Cd3 O7 Zn4 (space group No. 8), neutral O monovacancy (V_O) (site 4 of 7), 28-atom cell
functional: HSE06
calculated widest gap near the Fermi level: 1.766 eV
calculated gap between filled and empty levels: 1.766 eV

Co1 Se4 Ti2, (110)-oriented slab, about 10 Å thick, with S for the outermost Se
functional: optPBE-vdW
calculated band gap: 0.00 eV

(001)-oriented Bi2 O6 S1 surface (space group No. 15), 11.7 Å film
functional: HISS
remark: doubtful: it includes the strain energy of another functional's geometry
surface energy: 0.33 J/m²

Bi1 Mn1 Pd5 (space group No. 123), neutral antisite Mn on the Bi sublattice (Mn_Bi), 28-atom cell, from the pure elements
functional: r2SCAN
defect formation energy: 0.92 eV

YbCuSb (space group P63/mmc), Pd substituting for Cu, 1 in 8
functional: r2SCAN+SOC
remark: doubtful
density of states within about 0.4 eV of the Fermi level: 3.568 states/eV per atom

Bi1 Sb1 Te3 (space group No. 11), isolated sheet, 1 layer
functional: rev-vdW-DF2
ionization potential: 5.39 eV

Ba4AsSe2 (space group Cmcm), (110) surface, 8.7 Å film
functional: HSE06
ionization potential: 2.06 eV

(11-20)-oriented B4 Sc1 V1 surface (space group No. 191), 9.1 Å film
functional: LDA
density of states within about 0.2 eV of the Fermi level: 0.335 states/eV per atom

Rb4OBr2 (space group I4/mmm)
functional: HSE06
volume: 37.2 Å³ per atom
expt.: volume = 36.52 Å³/atom (diffraction)

(100)-oriented As1 Cu4 surface (space group No. 87), 8.7 Å film
functional: PBEsol
surface energy: 1.26 J/m²

Cd3Hg3S2Te4 (space group Pm), Cl substituting for Te (site 3 of 4), 1 in 8
functional: r2SCAN
lattice constant a: 7.773 Å
lattice constant b: 4.499 Å
lattice constant c: 11.02 Å
mean distance from the doped site to its 4 nearest neighbours: 2.977 Å
change in volume per atom: 0.102 %

(001)-oriented Au2 Cu13 surface (space group No. 2), 11.0 Å film
functional: PBEsol
calculated band gap: 0.00 eV

(110)-oriented Ru1 Ta4 W1 surface (space group No. 123), 6.8 Å film
functional: r2SCAN
mean distance to the nearest neighbour: 2.697 Å
distance between the film's outermost nuclei: 4.499 Å
shortest distance between two atoms: 2.586 Å

gadolinium nickelate (GdNiO3) (space group No. 167)
functional: r2SCAN
spin polarisation near the Fermi level: 91.53 %
largest spin moment on one atom: 6.759 μB

barium metatantalate (BaTa2O6) (space group No. 123), neutral O monovacancy (V_O) (4-fold site), 36-atom cell, from the pure elements
functional: PBEsol
defect formation energy: 6.23 eV

Ga5Al2As5Sb2 (space group P1), Hg substituting for Ga (site 1 of 5), 1 in 10
functional: PBEsol
remark: doubtful
substitution energy: 1.13 eV